formula & symmetry & system & measured & functional & remark & computed bandgap [eV] \\
\hline
triclinic diarsenic trisulfide & P$\bar{1}$ & -1% (001) biaxial strain & unstrained As2S3 (phase not stated): band gap = 2.44 eV & HSE06+D3 & - & 2.79 \\
CSe2 & P42/mnm & at 0.5 GPa & - & r2SCAN+D3(BJ) & - & 2.26 \\
rhombohedral Co$_3$IrTa$_2$ & R$\bar{3}$m & - & - & r2SCAN & - & 0.00 \\
hexagonal MnSn$_2$Zr$_6$ & P$\bar{6}$2m & - & - & HSE06 & - & 0.00 \\
trigonal ordered PtS$_{0.2}$Se$_{0.8}$Te & P3m1 & - & - & TM & - & 0.00 \\
In3PAs2 & Cm & - & In3PAs2 (alloy, F-43m): band gap = 0.7 eV (0 K, transmission edge and photoluminescence) & BLYP & - & 0.00 \\
KPtH3 & P63/mmc & on the lattice of KPdH3 & - & HSE06 & - & 0.00 \\
orthorhombic ordered MnPd$_2$Si$_{0.5}$Ge$_{0.5}$ & Amm2 & FM state & - & r2SCAN & - & 0.00 \\
C8H10ClN3O & P-1 & - & - & DD-RSH-CAM & - & 5.31 \\
Ca2MnI6 & P-31m & - & - & CAM-B3LYP & - & 6.81 \\
Ta2VWN4 & P3m1 & -3.6% biaxial strain in the (0001) plane & - & r2SCAN & - & 0.00 \\
tetragonal Ge$_4$IrRh & P4/mmm & - & - & MS-B86bl & - & 0.00 \\
ordered SnSe$_{0.75}$Te$_{0.25}$ & - & atomically thin sheet, in the Ge$_4$Se$_3$Te lattice & - & GW (G₀W₀@r2SCAN) & doubtful: the cells may differ in a second way, such as a distortion that only some of them made, so their differences needn't come from the stated change & 0.68 \\
cubic Co$_2$FeSi & Fm$\bar{3}$m & sheared by +5.4% between the [001] and [110] axes & - & HSE06 & - & 0.00 \\
hexagonal LaNi$_2$Pd$_3$ & P6/mmm & - & - & N12-SX & - & 0.00 \\
orthorhombic AlGaPt$_2$Rh & Cmmm & under biaxial strain of +2.4% in the (100) plane, other dimensions fixed & - & PBEsol & - & 0.00 \\
chalcopyrite zinc germanium arsenide & I$\bar{4}$2d & +3% (100) biaxial strain & unstrained ZnGeAs2 (I-42d): band gap = 1.15 eV & HSE06 & - & 0.63 \\
MgIr2Ga2 & P4/mbm & at 6 GPa & - & HSE06 & - & 0.00 \\
orthorhombic ordered Cd$_{0.5}$Zn$_{0.5}$Se$_{0.25}$Te$_{0.75}$ & Pmm2 & - & - & WC & - & 0.49 \\
gamma′-Ni3Al & Pm-3m & -2% biaxial strain in the (001) plane & unstrained Ni3Al (Cu3Au type, Pm-3m): band gap = 0 eV (a metal, no gap) & HSE06 & - & 0.00 \\
tetragonal As$_2$La$_2$O$_2$PdZn & P$\bar{4}$m2 & - & - & HSE06 & - & 0.00 \\
orthorhombic Ta$_7$V & Pmmm & - & - & PBEsol & - & 0.00 \\
orthorhombic aluminium niobate & P2$_1$2$_1$2 & - & - & DSH & - & 4.54 \\
Zr2Hf2PtSe10 & P3m1 & +1.5% uniaxial strain along [11-20], other dimensions held & - & r2SCAN+rVV10 & - & 0.38 \\
trigonal MoSe$_2$Te$_2$Ti & P3m1 & - & - & LDA & - & 0.00 \\
PtNb2Se6 & C2/m & -0.8% biaxial strain in the (010) plane & - & GFN1-xTB (tight binding) & - & 0.00 \\
cubic Br$_3$KYb & Pm$\bar{3}$m & - & - & r2SCAN+SOC & 4f levels left out & 4.55 \\
Cu4Si & I4/m & -1% uniaxial strain along [110] & - & HSE12 & - & 0.00 \\
tetragonal AsBiGa$_2$ & I$\bar{4}$2d & under an applied pressure of 1.5 GPa & - & AM05 & - & 0.00 \\
triclinic ordered ZnTe$_{0.4}$S$_{0.2}$Se$_{0.4}$ & P1 & ordered, space group P1, 39% unlike pairs & - & r2SCANh & - & 2.19 \\
cubic Cs$_2$F$_6$LiN & Fm$\bar{3}$m & under an applied pressure of 9 GPa & - & GW (G₀W₀@PBEsol) & - & 5.02 \\
orthorhombic Co$_2$Mn$_3$Ni$_2$Pt & Fmm2 & - & - & HSE06 & - & 0.00 \\